Computed values

hydroxyl topaz (Al₂SiO₄(OH)₂) [Pnma] by LDA → calculated least direct gap 5.56 eV
chalcopyrite CuInTe₂ by rVV10 → formation energy -0.22 eV/atom [expt.: formation enthalpy = -107.1 kJ/mol]
Fe3Al [Fm-3m] by vdW-DF-cx → isotropic shear modulus 84.8 GPa, isotropic Young's modulus 222 GPa, isotropic Poisson's ratio 0.306, elastic constant C11 236 GPa, elastic constant C12 168 GPa, elastic constant C13 168 GPa [expt.: Young's modulus = 140 GPa (DO3, listed for Cr-containing Fe3Al (about 5% Cr, minor Mo, Nb, Zr, B)), C11 = 170.99 GPa (DO3), C12 = 130.61 GPa (DO3)]
LaVO4 [P21/c] by vdW-DF-cx (remark: without LO-TO splitting) → highest zone-center phonon 881 cm-1 [expt.: highest zone-centre phonon = 881 cm⁻¹ (monazite, infrared)]
cesium silver bismuth bromide Cs₂AgBiBr₆ [Fm3̄m] by LAK → volume 37.8 Å³/atom
TlInP₂Se₆ [P1̄], geometry from r2SCAN plus rVV10 nonlocal correlation by G0W0 from PBE → calculated least direct gap 2.43 eV
barium manganese arsenide BaMn₂As₂ [I4/mmm] by HSE06+D3 → spin moment of Mn 4.17 μB [expt.: ordered moment = 3.88 μB (for Mn, at 10 K, by neutron diffraction, on a powder)]
Ba5(BO3)3F [Pnma] by revTPSS → volume 16.3 Å³/atom [expt.: volume = 16.12 Å³/atom (293 K, diffraction)]